Computed values

crystal & symmetry & case & theory & remark & result & experiment \\
\hline
Lu$_2$O$_3$ (lutetium(III) oxide) & R-3c, rhombohedral & - & hybrid DFT (HSE06) & - & calculated E$_g$ (direct) 5.905 eV; hole effective mass (harmonic mean over directions) 1.264 m0 & Lu2O3 (cubic, Ia-3): band gap = 5.8 eV \\
MgCd4O5 & I4/m & +2% uniaxial strain along [100] & MS1 & doubtful: the gap is so narrow that the bands may be crossed or inverted & calculated E$_g$ (direct) 1.410 eV & - \\
ordered Ga$_{0.8}$Al$_{0.2}$P$_{0.4}$As$_{0.6}$ & Imm2, orthorhombic & - & Hartree-Fock & - & calculated E$_g$ (direct) 7.479 eV & - \\
AgNCO & Cmcm, orthorhombic & 6 GPa & N12-SX & - & calculated E$_g$ (direct) 2.768 eV & - \\
ordered TiAuAl$_{0.5}$Ga$_{0.5}$ & P-4m2, tetragonal & - & HSEsol+SOC & - & calculated E$_g$ (direct) 1.024 eV; hole effective mass (harmonic mean over directions) 1.003 m0; arithmetic mean of the Voigt and Reuss shear moduli 64.32 GPa; polycrystalline Young's modulus (Hill) 168.1 GPa; elastic stiffness constant C$_{11}$ 244.0 GPa; elastic stiffness constant C$_{12}$ 74.63 GPa & - \\
stannite CZGSe & - & uniaxially strained by +3% along [110] & hybrid DFT (HSE06) & - & calculated E$_g$ (direct) 0.763 eV; strain energy E$_s$ 4.908 meV/atom; uniaxial stress (tension positive) 2.387 GPa & unstrained Cu2ZnGeSe4 (I-4): band gap = 1.38 eV (powder, diffuse reflectance) \\
Mg2In2O5 & P63/mmc & - & WC & - & calculated E$_g$ (direct) 1.690 eV & - \\
RbMg$_2$Zn$_2$As$_3$ & P-4m2, tetragonal & - & AM05 & - & calculated E$_g$ (direct) 1.045 eV & - \\